zinc-blende CuCl by DFT (r2SCAN) → unit-cell parameter a 5.358 Å, density ρ 4.276 g cm⁻³, average nearest-neighbor distance 2.320 Å, minimum atomic pair distance r_min 2.320 Å; vs observed: a = 5.416 Å (nantokite), density 4.14 g/cm³ (nantokite, measured specific gravity)
CuAu-type InCuS2, Zn on the Cu site, substitution level 1/8 by DFT (PBEsol) → unit-cell parameter a 3.934 Å, c-axis length 5.459 Å, mean dopant–neighbour distance over the 4 closest atoms 2.347 Å, change in average atomic volume 1.724 %
ordered Mg0.5Zn0.5O in R3m by DFT (PBE) → unit-cell parameter a 3.270 Å, c-axis length 15.91 Å
PtSn2S5Se in P3m1, Sb on the Sn site (next to 3 S and 3 Se), Sb doping level: 12.5% by rev-vdW-DF2 → unit-cell parameter a 3.677 Å, c-axis length 16.93 Å, mean dopant–neighbour distance over the 6 closest atoms 2.697 Å, change in average atomic volume 0.683 %
Ga3Zr in I4/mmm, Nb on the Zr site, substitution level 1/9 by DFT (PBEsol) → unit-cell parameter a 3.854 Å, c-axis length 9.016 Å, mean dopant–neighbour distance over the 12 closest atoms 2.864 Å, change in average atomic volume -0.977 %
Sb3GaSe4Te2, P on the Se site (site 1 of 4) in a sheet, substitution level 1/8 by DFT (PBE) → unit-cell parameter a 4.052 Å, unit cell dimension b 6.914 Å, z_max − z_min of the atomic positions 7.696 Å, mean distance between the dopant and the closest atom 2.404 Å, relative change in area per atom 1.181 %
PtSSe in C2/m, Sb on the S site, substitution level 1/12 by PBE+D3(BJ) → unit-cell parameter a 11.56 Å, unit cell dimension b 3.696 Å, c-axis length 6.386 Å, mean dopant–neighbour distance over the 3 closest atoms 2.650 Å, change in average atomic volume 0.855 %
Sc3YB8 in P6/mmm by DFT (r2SCAN) → unit-cell parameter a 6.373 Å, c-axis length 3.629 Å
K5Te3 in I4/m by DFT (PBE) → unit-cell parameter a 13.84 Å, c-axis length 6.538 Å; vs observed: a = 13.742, c = 6.364 Å (diffraction)
Ge5Si in Imm2, B on the Si site, B doping level: 20% by DFT (PBE) → unit-cell parameter a 3.990 Å, unit cell dimension b 11.99 Å, c-axis length 5.667 Å, mean dopant–neighbour distance over the 4 closest atoms 2.148 Å, change in average atomic volume -2.998 %
ordered Sc0.5In0.5N in C2/m by DFT (PBEsol) → unit-cell parameter a 14.11 Å, unit cell dimension b 3.248 Å, c-axis length 6.407 Å, density ρ 6.558 g cm⁻³, average nearest-neighbor distance 2.247 Å, angle β between the conventional lattice vectors a and c 103.6 degrees
C in R-3m by r2SCAN+rVV10 → unit-cell parameter a 2.455 Å, c-axis length 20.52 Å